Calculated properties

Calculations on RhGe (Pnma) (+1.6% uniaxial strain along [100]) with DFT (r2SCAN) yield a lattice parameter a of 5.751 Å, a unit cell dimension b of 3.272 Å, a cell length c of 6.439 Å, a calculated density of 9.624 g cm⁻³, an average nearest-neighbour interatomic distance of 2.478 Å and a shortest bond length from Ge to its first coordination sphere of 2.478 Å. In the lab, RhGe (Pnma) shows a = 5.7, b = 3.25, c = 6.48 Å (diffraction, on the paper's own axes). In the lab, unstrained RhGe (Pnma) shows a density of 9.7 g/cm³ (calculated from X-ray cell).
Calculations on ScZnInO4 (R3m) (+2.25% biaxial strain in the (11-20) plane, other dimensions held) with DFT (r2SCAN) yield an orientationally averaged effective hole mass (harmonic average) of 1.953 m_e and an average in-plane stress (tensile positive) of 7.041 GPa.